Computed values

SevenNet-0 (machine-learned potential) predicts that Co$_3$Ni$_5$Sn$_4$V$_4$ in P$\bar{4}$3m has a volume of 13.8 A^3/atom. GGA-PBEsol predicts that AlN in F-43m has a volume of 10.5 A^3/atom. In the lab, AlN (P63mc) shows a volume of 10.43 Å³/atom (diffraction).